Computed values

PBE gives Nb2Fe3Ge (space group P63/mmc) a volume of 13.7 Å³/atom. PBEsol predicts that wurtzite SnC (space group P63mc) has a volume of 15.9 Å³/atom. PBEsol predicts that Sn₂ZnMgO₆ (space group R3) (biaxially strained by +3.6% in the (0001) plane) has a volume of 11.9 Å³/atom. LDA gives BiSeBr (space group Pnma) a volume of 28.4 Å³/atom. PBEsol+U+D3(BJ)-ATM predicts that ordered Hf₀.₅Ti₀.₅O₂ (space group P2₁/m) has a volume of 10.5 Å³/atom. PW91 gives zinc blende SiC (+2% uniaxial strain parallel to [110]) a volume of 10.7 Å³/atom. Measurements on unstrained SiC (F-43m) find a volume of 10.35 Å³/atom (diffraction). PBEsol gives In4HfGeSi2O14 (space group Cm) a volume of 13.0 Å³/atom. PBEsol gives NbSiC₂ (space group Pm) (biaxially strained by +1.2% in the (001) plane) a volume of 12.0 Å³/atom. PBE predicts that NiCo₄Si₁₀ (space group R-3m) (biaxially strained by -3% in the (10-10) plane) has a volume of 12.5 Å³/atom. PBEsol predicts that GeBiSbTe₄ (space group I-4m2) has a volume of 31.3 Å³/atom. PBE predicts that TiTaN₂ (space group P-6) has a volume of 11.1 Å³/atom. PBE gives AuAlS2 (space group R3m) a volume of 23.1 Å³/atom. PBE gives Ru₂SrBaO₆ (space group Imm2) (biaxially strained by -0.8% in the (001) plane) a volume of 12.8 Å³/atom. r2SCAN+rVV10 gives ordered W₀.₂₅Mo₀.₇₅O₃ (space group Pm) a volume of 12.3 Å³/atom. MACE-MPA-0 (machine-learned potential) gives Ti₃NbO₈ (space group C2/m) a volume of 11.2 Å³/atom. PBE predicts that ordered Cd₀.₅Mg₀.₅Te (space group P3m1) has a volume of 35.4 Å³/atom. PW91 predicts that TiS₂ (space group Fm-3m) has a volume of 17.9 Å³/atom. Experimentally, TiS2 (C2/m) has a volume of 39.12 Å³/atom (diffraction). PBEsol predicts that Zn₂Ca₃SrN₄ (space group Amm2) (biaxially strained by -0.75% in the (001) plane) has a volume of 16.3 Å³/atom. PBE predicts that Mo₂W₃HfN₆ (space group C2/m) (biaxially strained by -1.2% in the (001) plane) has a volume of 10.3 Å³/atom. PET-MAD-S 1.6 (machine-learned potential) predicts that GaSc₃C (space group Pm-3m) has a volume of 17.7 Å³/atom. PBE gives ordered AuGa₀.₅Al₁.₅ (space group Pmmm) (pressurized to 6 GPa) a volume of 18.1 Å³/atom. PBE predicts that C15 ScAl2 (space group Fd-3m) has a volume of 18.1 Å³/atom. SevenNet-l3i5 (machine-learned potential) gives Ni₂LaDyC₄ (space group Amm2) (biaxially strained by +2.4% in the (001) plane) a volume of 13.4 Å³/atom. PET-OMAD-S (machine-learned potential) predicts that Hf₂Si₂PBr (space group P4mm) has a volume of 17.2 Å³/atom.